DFT results

GaAl6N3P4 (space group #160), neutral aluminum monovacancy (site 1 of 6), relative to the pure elements, supercell of 42 atoms by SCAN (remark: doubtful: it includes the strain energy of another functional's geometry) → formation energy 4.57 eV
TaMoSe3Te (space group Pmm2), Fe substituting for Mo (next to 4 Se and 2 Te), 25% Fe by LDA → density of states within about 0.4 eV of the Fermi level 0.507 states/eV per atom
KInTe2 (space group #140) by PBEsol → bulk modulus 19 GPa
Hf2ZrC3 (space group #139), (1 0 0) surface plane, 9.8 Å slab by r2SCAN → density of states within about 0.2 eV of the Fermi level 0.255 states/eV per atom
Pd6Ag5Bi (space group #65) by HSE06 → theoretical band gap 0.00 eV
BaCuGa2 (space group #63), (0 0 1) surface plane, 10.6 Å slab by HSE12s → work function 3.63 eV
Sr2TaO4 (space group I4/mmm), neutral O vacancy (next to 2 Ta), 35-atom cell by N12 → density of states within about 0.4 eV of the Fermi level 0.270 states/eV per atom
Ti2GaC MAX phase (space group P63/mmc), Mg substituting for Ti, 1 in 16 by r2SCAN → density of states within about 0.4 eV of the Fermi level 0.391 states/eV per atom
YFeB (space group #129) by r2SCAN → theoretical band gap 0.00 eV
CaSnN2 (space group I-42d), C substituting for N, 1 in 16 by HISS → theoretical widest gap near the Fermi level 2.446 eV, theoretical gap between filled and empty levels 2.446 eV, net spin moment of the cell 1 μB, largest spin moment on one atom 0.576 μB [observed: undoped CaSnN2 (R-3m): band gap = 2.3 eV (UV-vis diffuse reflectance)]
bixbyite In2O3 (space group Ia-3), Cr substituting for In (site 1 of 2), 1 in 16 by PBEsol+DMFT → largest lasting moment of a d shell in the paramagnet 2.967 μB, largest instantaneous moment of a d shell 3.095 μB
RuNi8 (space group I4/mmm) by MACE-MPA-0 (machine-learned potential) → volume 11.3 Å³/atom
Ta6FeAlGa (space group #174) by PBEsol → formation energy -0.19 eV/atom
InGaSbBi (space group I212121) by rSCAN → density of states within about 0.4 eV of the Fermi level 0.063 states/eV per atom
CsBi2F7, (100) film, about 7 Å thick (on the ordered crystal's own axes), with Cl for the outermost F by r2SCAN → ionization potential 7.49 eV
BaSr2CrF8 (space group #2), neutral barium-on-strontium antisite, 36-atom simulation cell by r2SCAN → net spin moment of the cell 12 μB, largest spin moment on one atom 3.273 μB
Zr2Ti3Ir (space group R-3m) by SG4 → density of states within about 0.4 eV of the Fermi level 1.141 states/eV per atom
Mg6InSn (space group #123), lead on the indium site, site fraction 1/8 by HSE06 → substitution energy 0.11 eV
MgScHf (space group P4/nmm), (100) surface, 7.9 Å film by HSE06 (remark: doubtful: it includes the strain energy of another functional's geometry) → surface energy 1.43 J/m2
Zr2Al3 (space group #43), (1 0 0) surface plane, 11.9 Å slab by r2SCAN+rVV10 (remark: doubtful: it includes the strain energy of another functional's geometry) → surface energy 2.05 J/m2
La5Ga2Sn (space group #140) by PBEsol → density of states within about 0.4 eV of the Fermi level 1.224 states/eV per atom
TaSi2 (space group #153), copper on the tantalum site, site fraction 1/9 by HSE06 (remark: doubtful: it includes the strain energy of another functional's geometry) → substitution energy 3.58 eV
Ti3Se2 (space group I4/mmm), Te substituting for Se, 1 in 10 by rVV10 → density of states within about 0.4 eV of the Fermi level 0.723 states/eV per atom
TaSnSSe3, bismuth on the selenium site (next to 1 Sn and 2 Ta) in a sheet, doped with 4.17% bismuth by AM05 → density of states within about 0.4 eV of the Fermi level 0.279 states/eV per atom
Sc3RhGa3Si2 (space group #189), (10-10) surface plane, 11.3 Å slab by PET-OMat-S (machine-learned potential) → surface energy 1.25 J/m2
YbZn2As2 (space group P-3m1), neutral As vacancy, 30-atom cell by r2SCAN (remark: doubtful) → density of states within about 0.4 eV of the Fermi level 2.517 states/eV per atom
Sc3HfAl8 (space group #156), neutral carbon in an interstitial position, 36-atom simulation cell by r2SCAN → density of states within about 0.4 eV of the Fermi level 0.443 states/eV per atom
MgTe (space group #59), (0 1 0) surface plane, 21.0 Å slab by HSE06 → surface energy 0.25 J/m2
Ag2Te2Se (space group #12) by vdW-DF2 (remark: doubtful: it includes the strain energy of another functional's geometry) → formation energy 0.23 eV/atom
TiTe (space group Pnma), Br substituting for Te, 1 in 16 by HSE06 (remark: doubtful: it includes the strain energy of another functional's geometry) → substitution energy 0.50 eV
ordered Cd0.5Hg0.5Se0.5Te0.5 (space group #26), (1 1 0) surface plane, 7.7 Å slab by HISS → theoretical smallest direct gap 2.002 eV
CsScTl2Cl6 (space group #146), neutral chlorine monovacancy (site 2 of 2), 30-atom simulation cell by PBEsol → theoretical widest gap near the Fermi level 3.664 eV, theoretical gap between filled and empty levels 0.000 eV